Simulation summary

crystal & symmetry & system & theory & remark & result & measured \\
\hline
Mg2SrP2 & P-3m1 & - & DFT-PBE & - & lowest zone-center optical phonon frequency (negative if imaginary) 123.4 cm-1; ⟨ε_∞⟩ 7.779 & - \\
ordered BiTe0.5Se0.5 & P3m1 & - & DFT-HSE06 & doubtful: the step to a band edge, which was taken from another method's bands, may not hold here & calculated lowest direct bandgap 0.202 eV & - \\
ordered Au2Ge1.5Si1.5 & P-6m2 & on the lattice of Pt4Ge3Si3 & DFT (LDA) & - & calculated band gap 0.00 eV & - \\
Heusler SnAg2Li & Fm-3m & - & LAK & - & atomic volume 19.8 Å³/atom & volume = 17.90 Å³/atom (293 K, diffraction) \\
Sc2GeSiO7 & Cm & - & DFT-PBEsol & without LO-TO splitting & highest optical phonon frequency at Γ 1068 cm-1 & - \\
ZrMnCsF7 & Cmcm & - & PBE+U & - & heat of formation -3.62 eV atom⁻¹ & - \\
HgRh2Ag4Si & R3m & - & optB88-vdW & - & atomic volume 16.6 Å³/atom & - \\
hexagonal lanthanum sesquioxide & - & - & DFT-PBE & - & calculated density 6.517 g/cm3; average nearest-neighbor distance 2.443 Å; cell parameter a 3.938 Å; lattice parameter c 6.182 Å; minimum distance from La to any other atom 2.368 Å & density = 6.51 g/cm³ (theoretical full density), a = 3.938, c = 6.136 Å (hexagonal) \\
ordered Sn0.5Ge0.25Si0.25O2 & I-4 & +1.5% biaxial strain in the (100) plane, other dimensions held & PET-OMat-S (machine-learned potential) & - & elastic strain energy 4.751 meV atom⁻¹; mean biaxial stress (tension positive) 4.570 GPa & - \\
Mg4Se3S & Pm-3m & - & DFT-PBE & - & static relative permittivity 23.1 & - \\
SnPbSr2O6 & C2/m & +1.5% biaxial strain in the (001) plane & optB88-vdW & - & calculated band gap 0.66 eV & - \\
Y2O3 & P-421c & - & DFT-PBEsol & - & heat of formation -3.45 eV atom⁻¹ & Y2O3 (Ia-3): formation enthalpy = -1905.3 kJ/mol (298 K) \\